First-principles data

We ran r2SCAN+D3(BJ) on cubic Bi2O3 (Fd-3m, no. 227) and found that its atomic volume is 17.5 Å^3/atom. In the lab, Bi2O3 (P-421c) shows a volume of 16.88 Å³/atom (diffraction).

When a free-standing 2D crystal of GaS (-1.5% in-plane uniaxial strain perpendicular to the shortest lattice vector) is calculated with PBE+SOC, the EA is 3.80 eV.

We ran PW91 on α-Co (P63/mmc, no. 194) ((0001) biaxial strain, ε = +1.6%) and found that its electronic density of states near the Fermi level (within about 0.2 eV) is 0.906 states/eV per atom, its spin polarization around the Fermi energy is -64.62 %, its largest atomic spin magnetic moment is 1.569 μB and its direction-averaged in-plane stress σip (positive for tension) is 6.924 GPa. Measurements on unstrained Co (P63/mmc) find an ordered moment of 1.71 μB (powder, for Co).

We ran rVV10 on trigonal Al3B5N6P2 (P3m1, no. 156) and found that its atomic volume is 13.5 Å^3/atom.

We ran HSE06 on Pb2TiSnO6 (Pmm2) and found that its calculated electronic band gap is 3.46 eV.

We ran PET-MAD-S 1.6 (machine-learned potential) on trigonal Sc2InGaO6 (P-3m1, no. 164) (-1.5% uniaxial strain parallel to [11-20]) and found that its atomic volume is 12.1 Å^3/atom.

When orthorhombic InSn5 (F222, no. 22) ((001) biaxial strain, ε = -1%) is calculated with PBE, the atomic volume is 28.0 Å^3/atom.

When tetragonal Cu2OSe (P-4m2, no. 115) is calculated with MACE-MPA-0 (machine-learned potential), the lowest zone-center optical phonon frequency (negative if imaginary) is 96.16 cm-1.